DFT (PBEsol) predicts that a neutral Se-on-Zn antisite in MgZnSe2 (P3m1) (under -0.8% of biaxial strain in the (0001) plane, 36-atom cell, from the pure elements) has a defect formation energy of 2.9 eV.

MACE-MPA-0 (machine-learned potential) gives rhombohedral HfTa4C5 (No. 166) a ΔE_f of -0.7 eV per atom.

PBE+D3 gives the 3C-AlN(110) surface (15.5 Å slab) a calculated direct gap E_g,dir of 2.951 eV. Measurements on AlN (F-43m) find a smallest direct gap of 5.93 eV (film, spectroscopic ellipsometry).

MACE-MPA-0+D3(BJ) (machine-learned potential) gives a neutral vacant aluminum site (site 6 of 6) in monoclinic Al6Se5S (No. 8) (36-atom simulation cell, with respect to the elemental phases) a defect formation energy of 1.9 eV.